According to SevenNet-l3i5 (machine-learned potential), CuIn3Sb2S2 (P-4m2) has a bulk modulus B of 50 GPa.

According to MACE-MPA-0 (machine-learned potential), BaLuTe2 (R-3m) has a bulk modulus B of 41 GPa.

According to PET-OMAD-S (machine-learned potential), Ag2GaAlO4 (Pmma) has a bulk modulus B of 155 GPa.

According to PBEsol, Cs2K2ZnP2 (R-3m) has a bulk modulus B of 15 GPa.

According to PET-MAD-S 1.6 (machine-learned potential), LuGeTe (P4/nmm) has a bulk modulus B of 58 GPa.

According to r2SCAN, MgTaIr2 (Pmmm) has a bulk modulus B of 203 GPa.

According to PBEsol, Ag8SF6 (R-3) has a bulk modulus B of 75 GPa.

According to PET-OMAD-S (machine-learned potential), orthorhombic BaF2 has a bulk modulus B of 56 GPa. When BaF2 (Pnma) is measured, the bulk modulus is 51 GPa (powder, X-ray diffraction in helium).

According to PBEsol, VMoNbC3 (Imm2) has a bulk modulus B of 332 GPa.

According to MACE-MPA-0 (machine-learned potential), Ti2W3C2N3 (P-6m2) has a bulk modulus B of 308 GPa.

According to PBEsol, Ti4ZnSiC2 (P-6m2) has a bulk modulus B of 152 GPa.

At the PBEsol level, CaRuAs (P-6m2) shows a bulk modulus B of 85 GPa.

According to SevenNet-l3i5 (machine-learned potential), Sc4Sb3Se (Pm-3m) has a bulk modulus B of 63 GPa.

At the BEEF-vdW level, AuGaTe2 (I-42d) shows a bulk modulus B of 42 GPa.

According to Stillinger-Weber (force field), Hg3Zn3S5Se (P3m1) has a bulk modulus B of 81 GPa.

According to PET-OMat-S (machine-learned potential), Hf2GaN (P63/mmc) has a bulk modulus B of 155 GPa.

At the SevenNet-0 (machine-learned potential) level, Cd2MgHg2ZnS6 (Cm) shows a bulk modulus B of 52 GPa.

At the PET-OMat-S (machine-learned potential) level, Sc3Pt2Sn3 (P-62m) shows a bulk modulus B of 89 GPa.

At the PBEsol level, ScHfB4 (Immm) shows a bulk modulus B of 232 GPa.

At the PET-OMAD-S (machine-learned potential) level, ZrSnTe4 (I-4) shows a bulk modulus B of 12 GPa.

At the EAM (force field) level, Ta2CoAl3 (R-3m) (remark: doubtful: it relaxed to a cell whose proportions differ from the given one's by over 8%) shows a bulk modulus B of 126 GPa.

According to r2SCAN+rVV10, SnW2Se6 (C2/m) has a bulk modulus B of 39 GPa.

At the SevenNet-l3i5 (machine-learned potential) level, Na5H4F (C2/m) shows a bulk modulus B of 25 GPa.

According to EAM (force field), Ag3Cu (I4/mmm) has a bulk modulus B of 118 GPa.